| Compound | Space group | Theory | Calculated energy gap [eV] | experimental value |
|---|---|---|---|---|
| Zn2SbN3 | Imm2 | r2SCAN | 0.07 | Zn2SbN3 (alloy, P63mc): band gap = 1.55 eV (film, 4.25 K, near-band-edge photoluminescence) |
| AsCa4Cl5 | #164 | HSE06 | 3.10 | - |
| AgCs3O | #221 | HSE06 | 0.76 | - |
| potassium tetrachloroiodate | #140 | G0W0 with spin-orbit coupling | 4.66 | - |
| chromium(III) chloride | #193 | r²SCAN+rVV10 | 2.68 | CrCl3 (phase not stated): band gap = 3.0 eV (bulk) |
| Ca2O6SbSc | #14 | G0W0 with spin-orbit coupling | 6.70 | - |
| rock-salt silver chloride | - | vdW-DF-cx | 0.82 | band gap = 3.2 eV (indirect) |
| Rh4Sc6Sn | #187 | r2SCAN | 0.00 | - |
| Cs2(NO2)Cl | Pmm2 | DD-RSH-CAM with spin-orbit coupling | 7.23 | - |
| AlTaO4 | C2/m | DD-r²SCANH with spin-orbit coupling | 7.10 | - |
| NaSH | Imm2 | HSE06 | 4.35 | - |
| BaBrCaP | #160 | evGW0 | 2.85 | - |
| AsCa3Sb | #148 | r²SCAN+rVV10 | 1.71 | - |
| BiCa2LiSe4 | #6 | HSE06 | 2.04 | - |
| Li2Ti3ZnBi3 | P63/mcm | r²SCAN+rVV10 | 0.00 | - |
| ferroelectric perovskite cadmium titanate | #33 | r2SCAN | 2.86 | CdTiO3 (phase not stated): band gap = 2.8 eV |